Compound & Space group & System & experiment & Method & Remark & Calculated smallest direct gap [eV] \\
\hline
BaAg2TiS4 & I222 & (010) surface, 3.5 Å film & - & LDA & - & 1.830 \\
Ga2SeS & P3m1 & two-dimensional crystal, 4 layers & - & GLLB-SC & - & 2.363 \\
SnSi3C4 & P3m1 & - & - & PBEsol & - & 2.496 \\
tetragonal YOF & P4/nmm & (100) surface, 3.8 Å film & bulk YOF (R-3m): band gap = 7.2 eV (powder) & HSE06@PBE & - & 6.016 \\
β-HgS & F-43m & (110) surface, 4.2 Å film & HgS (F-43m): optical gap = 0.54 eV (film, absorption edge from transmission and reflection) & vdW-DF-cx & - & 1.175 \\
Sn2GeSi & R3m & - & - & HSE06 & - & 0.527 \\
TiS3 & P21/m & sheet, 1 layer & bulk TiS3 (P21/m): band gap = 1.07 eV (optical absorption) & PBE+D3(BJ) & - & 0.285 \\
CdSb-type ZnAs(001) surface & - & 11.5 Å film & - & PBE+D3 & - & 0.737 \\
B3N2P & Imm2 & - & - & rSCAN & - & 0.821 \\
anticotunnite Rb2S & - & - & - & PBE0@PBE & - & 3.838 \\
AuCu3OS(11-20) surface & R3m & 6.6 Å film & - & HSE06 & - & 2.237 \\
AgAlSSe(010) surface & Cc & 8.2 Å film & - & r2SCAN & - & 2.353 \\
zincblende AlN(110) surface & - & 6.2 Å film & AlN (F-43m): smallest direct gap = 5.93 eV (film, spectroscopic ellipsometry) & HSE03 & - & 3.632 \\
Ge(110) surface & Ia-3 & 7.4 Å film, hydrogen-capped & - & BLYP & - & 0.521 \\
molybdomenite (PbSeO3) & - & (001) surface, 12.8 Å film & bulk PbSeO3 (P21/m): band gap = 3.17 eV & PBEsol & - & 3.168 \\
Li2PdO2 & Immm & - & - & HSE06@PBE & - & 3.575 \\
SiO2 & - & (100) surface slab, about 8 Å thick, with S for the outermost O & - & HSE06 & - & 5.998 \\
ScAlO3(11-20) surface & R3c & 5.1 Å film & - & PBEsol & - & 3.818 \\
TlGaGe2Te2 & R3m & two-dimensional crystal, 1 layer & - & r2SCAN+rVV10 & doubtful: the gap is so narrow that the bands may be crossed or inverted & 0.015 \\
HfTiO4 & P-421m & (100) surface, 9.5 Å film & - & HSEsol & - & 4.545 \\
chalcopyrite AgAlSe2 & I-42d & (110) surface, 6.3 Å film & bulk AgAlSe2 (chalcopyrite, I-42d): band gap = 2.55 eV & HSE06@PBE & - & 2.230 \\
ZrGeO4(010) surface & Cmmm & 13.4 Å film & - & HSE06@PBE & - & 3.104 \\
Si2GeSn(100) surface & Pmma & 4.0 Å film, hydrogen-capped & - & LDA & - & 1.112 \\
Si2CN4(100) surface & Aea2 & 13.8 Å film & - & PBE & - & 3.765 \\
rocksalt PbTe(110) surface & - & 4.6 Å film & bulk PbTe (rocksalt, Fm-3m): smallest direct gap = 0.32 eV (300 K, direct) & r2SCAN+rVV10 & - & 1.442 \\
PbCdS2 & R-3m & - & - & PBE+D3 & - & 1.079 \\
SnGePI & Pmn2_1 & two-dimensional crystal, 1 layer & - & HSE06@PBE & - & 1.538 \\
GaCl2 & Pnna & (001) surface, 14.2 Å film & - & HSE06@PBE & - & 4.737 \\
LiF & - & - & band gap = 14.2 eV (bulk) & PBE+D3(BJ) & - & 9.235 \\
zinc-blende CdTe & F-43m & (110) surface, 9.4 Å film & bulk CdTe (cubic, F-43m): band gap = 1.44 eV (direct) & revPBE & - & 1.537 \\
Li2GeO3 & Cmc21 & (100) surface, 4.8 Å film & bulk Li2GeO3 (Cmc21): optical gap = 6.0 eV & RPBE & - & 3.790 \\
LuTlAsCl & R3m & sheet, 2 layers & - & HSE06@PBE & - & 2.560 \\